{"compound": "KMgBN2", "space_group": "I-4m2, #119", "method": "BLYP", "atomic volume [A^3/atom]": 19.6}
{"compound": "YSi2", "space_group": "P6/mmm", "method": "PET-OMat-S (machine-learned potential)", "atomic volume [A^3/atom]": 19.1, "expt.": "volume 17.71 Å³/atom (diffraction)"}
{"compound": "hexagonal palladium monotelluride", "system": "-1.2% axial strain in the [1-100] direction", "method": "DFT-PBEsol", "atomic volume [A^3/atom]": 21.0, "expt.": "unstrained PdTe (P63/mmc): volume 21.17 Å³/atom (diffraction)"}
{"compound": "HfCu", "space_group": "Cmme, #67", "method": "DFT (r2SCAN)", "atomic volume [A^3/atom]": 16.7}
{"compound": "VW2CN2", "space_group": "C2, #5", "method": "r2SCAN+D3(BJ)-ATM", "atomic volume [A^3/atom]": 9.7}
{"compound": "MgCu4Sn", "space_group": "F-43m", "method": "r2SCAN+rVV10", "atomic volume [A^3/atom]": 14.1}
{"compound": "Li2BaMg2Ga2", "space_group": "R-3m, #166", "method": "PET-OMAD-S (machine-learned potential)", "atomic volume [A^3/atom]": 23.6}
{"compound": "MgThI6", "space_group": "P-31m", "method": "HSE06+D3(BJ)", "atomic volume [A^3/atom]": 39.9}
{"compound": "Ta5Zr", "space_group": "Cmmm, #65", "method": "HSE12s", "atomic volume [A^3/atom]": 18.9}
{"compound": "MgScAu2", "space_group": "Fm-3m, #225", "method": "DFT (LDA)", "atomic volume [A^3/atom]": 17.5}
{"compound": "Ba2ZrTiN4", "space_group": "P4mm", "method": "DFT (r2SCAN)", "atomic volume [A^3/atom]": 17.1}
{"compound": "WPt2Cu", "space_group": "P4/mmm", "system": "-1.5% biaxial strain in the (100) plane", "method": "TM", "atomic volume [A^3/atom]": 14.0}
{"compound": "Rh3Ag2Sb", "space_group": "P-3m1", "method": "DFT (r2SCAN)", "atomic volume [A^3/atom]": 15.8}
{"compound": "Li4OI2", "space_group": "I4/mmm", "method": "DFT (r2SCAN)", "atomic volume [A^3/atom]": 19.0}
{"compound": "HfNiGe2", "space_group": "P4/nmm, #129", "method": "DFT (r2SCAN)", "atomic volume [A^3/atom]": 15.8}
{"compound": "La2LuAlS6", "space_group": "R3, #146", "method": "DFT (r2SCAN)", "atomic volume [A^3/atom]": 23.2}
{"compound": "Y2In2S", "space_group": "R-3m, #166", "method": "SevenNet-l3i5 (machine-learned potential)", "atomic volume [A^3/atom]": 25.7}
{"compound": "In2Al2PSb3", "space_group": "P-4m2, #115", "method": "DFT (r2SCAN)", "atomic volume [A^3/atom]": 29.9}
{"compound": "Ca2WS5", "space_group": "C2, #5", "method": "DFT-PBEsol", "atomic volume [A^3/atom]": 25.5}
{"compound": "Li2SbTe", "space_group": "Amm2, #38", "method": "DFT-PBEsol", "atomic volume [A^3/atom]": 24.0}
{"compound": "CuAl2-type Ta2Ni", "space_group": "I4/mcm", "method": "hybrid DFT (HSE06)", "atomic volume [A^3/atom]": 15.4, "expt.": "volume 15.69 Å³/atom (diffraction)"}
{"compound": "MgRh2NiC", "space_group": "P4/mmm, #123", "method": "MACE-MPA-0 (machine-learned potential)", "atomic volume [A^3/atom]": 12.4}
{"compound": "NaCuHgSnSSe3", "space_group": "P1, #1", "method": "PET-MAD-S 1.6 (machine-learned potential)", "atomic volume [A^3/atom]": 26.5}
{"compound": "GaAlSe2", "space_group": "P-6m2", "method": "vdW-DF2", "atomic volume [A^3/atom]": 27.8}
{"compound": "Ir3Zn", "space_group": "P4/mmm, #123", "method": "DFT (r2SCAN)", "atomic volume [A^3/atom]": 14.0}
{"compound": "hafnium monoboride (HfB)", "space_group": "Cmcm, #63", "method": "DFT-PBEsol", "atomic volume [A^3/atom]": 12.7}
{"compound": "MgPd5", "space_group": "P-62m, #189", "method": "SevenNet-0 (machine-learned potential)", "atomic volume [A^3/atom]": 15.7}
{"compound": "Cd3ZnTe4", "space_group": "Amm2", "method": "rev-vdW-DF2", "atomic volume [A^3/atom]": 33.6}
{"compound": "Sc5In3N8", "space_group": "R-3m, #166", "method": "PET-MAD-S 1.6 (machine-learned potential)", "atomic volume [A^3/atom]": 11.7}
{"compound": "Nb3VP4", "space_group": "P3m1, #156", "method": "hybrid DFT (HSE06)", "atomic volume [A^3/atom]": 15.2}
{"compound": "Li2CaSiSe4", "space_group": "I-4, #82", "method": "hybrid DFT (HSE06)", "atomic volume [A^3/atom]": 26.2}
{"compound": "NiAs-type niobium(II) sulfide", "method": "DFT-PBEsol", "atomic volume [A^3/atom]": 15.1, "expt.": "volume 15.42 Å³/atom (diffraction)"}